Fe4K13O17 (P-1) by r2SCAN -> volume per atom 18 Å^3/atom
BrCdI (P3m1) by PBE -> volume per atom 38 Å^3/atom
CNV3 (Cmcm) by r2SCAN -> volume per atom 9 Å^3/atom
claudetite (diarsenic trioxide) by r2SCAN+D4 -> volume per atom 15 Å^3/atom [measured: volume 15.41 Å³/atom (diffraction)]
Ba4NI4F (Pnnm) by r2SCAN+rVV10 -> volume per atom 36 Å^3/atom
NdPdSb2 (P4/nmm) by r2SCAN+rVV10 -> volume per atom 25 Å^3/atom [measured: volume 23.91 Å³/atom (diffraction)]
MoN2W2 (R-3m) by r2SCAN -> volume per atom 11 Å^3/atom
LaTl (Cmcm), nonmagnetic calculation by r2SCAN -> volume per atom 33 Å^3/atom [measured: LaTl (Pm-3m): volume 30.49 Å³/atom (diffraction)]
La3Ni5Zn4 (Cm), nonmagnetic calculation by r2SCAN -> volume per atom 17 Å^3/atom
Na2TiO3 (Cmc21) by r2SCAN -> volume per atom 14 Å^3/atom
BeFeSi (P3212) by r2SCAN -> volume per atom 10 Å^3/atom
BiPrRh (Pnma) by PBE -> volume per atom 24 Å^3/atom
CaCsMg3P3 (Pmm2) by HSEsol -> volume per atom 27 Å^3/atom
RaCrSe3 (Pnma) by PBEsol -> volume per atom 24 Å^3/atom
CaCu3Na2O6 (P-1) by r2SCAN -> volume per atom 12 Å^3/atom
Cs4Ag2F13 (Cmmm) by r2SCAN -> volume per atom 20 Å^3/atom
Br9Cs3Sn2 (P3m1) by r2SCAN+rVV10 -> volume per atom 36 Å^3/atom
cadmium monouranate (R-3m) by r2SCAN -> volume per atom 13 Å^3/atom [measured: CdUO4 (Cmmm): volume 14.09 Å³/atom (diffraction)]
Fe2Ga9 (I4/mmm) by r2SCAN -> volume per atom 17 Å^3/atom
lithium cobalt arsenate (Imma) by r2SCAN+U -> volume per atom 10 Å^3/atom
AgBaP (P-6m2) by r2SCAN -> volume per atom 26 Å^3/atom [measured: AgBaP (P63/mmc): volume 25.76 Å³/atom (diffraction)]
lutetium oxide chloride (R-3m) by PBE -> volume per atom 21 Å^3/atom
Al6NbTi2Zn (Cmmm), nonmagnetic calculation by r2SCAN -> volume per atom 16 Å^3/atom
F5GdK2 (I4mm) by r2SCAN+rVV10 -> volume per atom 28 Å^3/atom
Mo4O12Rb (C2/m) by r2SCAN+rVV10 -> volume per atom 15 Å^3/atom
Os2Si3C (I-4m2) by r2SCAN -> volume per atom 12 Å^3/atom
GeIrLaPtSn (P4/nmm) by PBE -> volume per atom 21 Å^3/atom
BeMo3 (Pm-3n) by r2SCAN -> volume per atom 14 Å^3/atom
B4CrY (Cmmm) by PBE -> volume per atom 10 Å^3/atom [measured: B4CrY (Pbam): volume 9.87 Å³/atom (diffraction)]
ordered W0.5Mo0.5PO4 (Cm) by r2SCAN -> volume per atom 11 Å^3/atom
FeO2Tl (R3) by r2SCAN+U -> volume per atom 18 Å^3/atom
As2Ra2Zn (Ibam) by r2SCAN+rVV10 -> volume per atom 32 Å^3/atom